r²SCAN+rVV10 run on Cs3SbSe4 (No. 161) finished: formation energy = -1.1 eV/atom
DFT-HSE06 run on ordered GaSb0.5P0.5 (No. 122) finished: formation energy = -0.3 eV/atom
DFT-r2SCAN run on Mg7Bi (No. 164) finished: formation energy = 0.0 eV/atom
DFT-r2SCAN run on Be2PtSe3 (No. 115) finished: formation energy = -0.7 eV/atom
DFT-HSE06 run on Cs3Tl(TeO3)2 (P3m1) finished: formation energy = -1.3 eV/atom
DFT-r2SCAN run on LaScSe3 (Pnma) finished: formation energy = -2.2 eV/atom
DFT-r2SCAN run on KInMo2O8 (No. 148) finished: formation energy = -2.1 eV/atom
DFT-r2SCAN run on AcPdSi3 (No. 107) finished: formation energy = -0.7 eV/atom
DFT-PBE run on LuRh3B2 (No. 191) finished: formation energy = -0.7 eV/atom
optB86b-vdW run on tantalum(IV) sulfide (No. 166) finished: formation energy = -1.1 eV/atom; vs lab value: TaS2 (P63/mmc): formation enthalpy = -354 kJ/mol (powder, Kubaschewski's thermochemical tables)
DFT-r2SCAN run on magnesium thioindate (No. 227) finished: formation energy = -1.0 eV/atom
DFT-r2SCAN run on samarium orthotantalate (No. 15) finished: formation energy = -3.5 eV/atom
DFT-r2SCAN run on CsSbAsF7 (No. 2) finished: formation energy = -2.6 eV/atom
DFT-r2SCAN run on orthorhombic barium cerium oxide (No. 62) finished: formation energy = -3.4 eV/atom; vs lab value: formation enthalpy = -1690 kJ/mol, or -3.503 eV/atom (298.15 K, solution calorimetry in HCl + KI)
DFT-PBE run on ZrCd2Pb (No. 123) finished: formation energy = -0.1 eV/atom
DFT-r2SCAN run on ThMgSn (No. 139) finished: formation energy = -0.5 eV/atom
DFT (LDA) run on TaNbS (P4/nmm) finished: formation energy = -0.8 eV/atom
r²SCAN+rVV10 run on KLi2AlF6 (No. 44) finished: formation energy = -3.5 eV/atom
DFT-PBE run on barium zinc oxide (No. 152) finished: formation energy = -2.0 eV/atom
r²SCAN+rVV10 run on NaAu3S2 (P-3m1) finished: formation energy = -0.3 eV/atom
DFT-r2SCAN run on MgSiH6 (R-3) finished: formation energy = 0.0 eV/atom
DFT-r2SCAN run on AgTaO3 (F-43m) finished: formation energy = -2.2 eV/atom
DFT-HSE06 run on Na2Li2Cu2Se3 (No. 107) finished: formation energy = -1.0 eV/atom
PBE0 run on ferrous oxide (No. 15) finished: formation energy = -1.5 eV/atom; vs lab value: FeO (Fm-3m): formation enthalpy = -64.62 kcal/mol (298 K)
DFT-r2SCAN run on CsTaP2 (I-42d) finished: formation energy = -0.5 eV/atom
r²SCAN+rVV10 run on ordered HfTe0.5Se0.5 (No. 99) finished: formation energy = -1.0 eV/atom
HSE06+D3 run on In2Se3 (C2) finished: formation energy = -0.6 eV/atom; vs lab value: In2Se3 (phase not stated): formation enthalpy = -82 kcal/mol, or -0.711 eV/atom (298 K)
DFT-r2SCAN run on KBaNbO4 (No. 36) finished: formation energy = -2.9 eV/atom
DFT-r2SCAN run on PdAgH (No. 123) finished: formation energy = -0.1 eV/atom
DFT-r2SCAN run on K3AgTi2O6 (No. 38) finished: formation energy = -2.3 eV/atom
DFT (LDA) run on Zr4PSBr4 (Pm) finished: formation energy = -1.5 eV/atom
DFT-r2SCAN run on MgTcB4 (No. 65) finished: formation energy = -0.3 eV/atom